Computed values

Formula & Symmetry & Case & Method & Remark & Result & experiment \\
\hline
MoTaW2 & No. 123 & - & PBE & - & near-Fermi-level density of states (DOS, window half-width ≈ 0.2 eV) 0.378 states/eV per atom; average Fermi velocity 7.873 10⁵ m/s & - \\
Li3Al & No. 139 & - & PET-MAD-S 1.6 (machine-learned potential) & - & ΔHf -0.1 eV atom⁻¹ & - \\
CdZnTe2 & P-4m2 & - & PBE & - & average volume per atom 33 Å3/atom & - \\
fluorite HfO2 & - & under 6 GPa pressure & PBEsol & - & directional harmonic mean hole mass ⟨1/mh*⟩⁻¹ 0.701 mₑ & - \\
WVS2Te2 & No. 156 & (0001) plane strained biaxially by +3% & PBE+D3(BJ) & - & total magnetic moment per atom 0.1 Bohr magnetons per atom & - \\
Sr2ZrTiO6 & I4/m & +0.75% biaxial strain in the (100) plane & rigid-ion Morse (force field) & - & strain energy 1.455 meV atom⁻¹; average in-plane stress (σxx + σyy)/2 (tensile > 0) 2.351 GPa & - \\
In5AlN4P2 & No. 8 & - & PET-OMat-S (machine-learned potential) & - & lowest optical phonon frequency at Γ (imaginary shown as negative) 51.41 1/cm & - \\
Mg2Zn2S3Se & No. 6 & - & HSE06@PBE & - & theoretical smallest direct gap 2.949 eV & - \\
CdIn2SiO6 & I4/m & - & MACE-MPA-0 (machine-learned potential) & without LO-TO splitting & top zone-centre optical mode 908 1/cm & - \\
TiWO5 & Amm2 & +0.8% uniaxial strain along [010] & LDA & - & theoretical energy gap 0.0 eV & - \\
γ-Bi2Sn2O7 & - & (001) plane strained biaxially by +4.5% & PBEsol & - & crystal density 8.062 g/cc; mean nearest-neighbour (NN) spacing 2.168 angstrom; min. Sn–1NN distance 2.092 angstrom; distance from Sn to its farthest first-shell neighbor 2.135 angstrom; strain along the (001) plane normal -3.566 % & - \\
Se & R-3 & - & r²SCAN+D3(BJ) & doubtful & lattice constant c 4.482 angstrom & a = 11.362, c = 4.429 Å (rhombohedral Se6 (cyclohexaselenium), 293 K, X-ray diffraction) \\
Na2Cd3Te4 & No. 215 & - & revPBE & - & CBM effective mass 0.11 mₑ & - \\
Co3Al5 & No. 6 & (001) plane strained biaxially by -1% & PET-OMat-S (machine-learned potential) & - & average volume per atom 13 Å3/atom & - \\
Ruddlesden-Popper Sr3Mo2O7 & I4/mmm & - & revPBE & - & ΔHf -2.4 eV atom⁻¹ & - \\
VB & No. 225 & - & SevenNet-0 (machine-learned potential) & - & polycrystalline longitudinal sound velocity 8.386 km/s; transverse wave speed cT in a polycrystalline solid 4.396 km/s; ΘD (elastic) 697.5 K & - \\
SnWO5 & No. 26 & (100) plane strained biaxially by -0.8% & PBE & - & average volume per atom 18 Å3/atom & - \\
ordered Ga0.875Al0.125Sb & No. 25 & - & HSE06@PBE & - & theoretical energy gap 0.8 eV & - \\
LuVO3 & Pm-3m & - & SCAN & doubtful & spin polarisation in the vicinity of the Fermi level 95.75 %; maximum atom-resolved spin moment 1.712 μB & LuVO3 (distorted perovskite, Pnma): ordered moment 1.18 μB (for V, 4.2 K, neutron diffraction) \\
SnSi5Ge6 & No. 8 & - & HSE06@PBE & - & theoretical smallest direct gap 0.855 eV & - \\
AlB2-type YB2 & No. 191 & - & PBEsol & - & near-Fermi-level density of states (DOS, window half-width ≈ 0.2 eV) 0.329 states/eV per atom; average Fermi velocity 6.031 10⁵ m/s & - \\
Sc2Te3 & - & sheet & PBE & - & CBM effective mass 0.51 mₑ & - \\
rhombohedral Bi2Se3 & - & - & HSE06@PBE & - & theoretical smallest direct gap 0.518 eV & band gap 0.2 eV (trigonal layered, optical measurement) \\
GeO & No. 129 & under 0.5 GPa pressure & r²SCAN+rVV10 & - & cell parameter a 3.550 angstrom; lattice constant c 4.270 angstrom; crystal density 5.472 g/cc; mean nearest-neighbour (NN) spacing 2.051 angstrom; min. Ge–1NN distance 2.051 angstrom; distance from Ge to its farthest first-shell neighbor 2.051 angstrom & - \\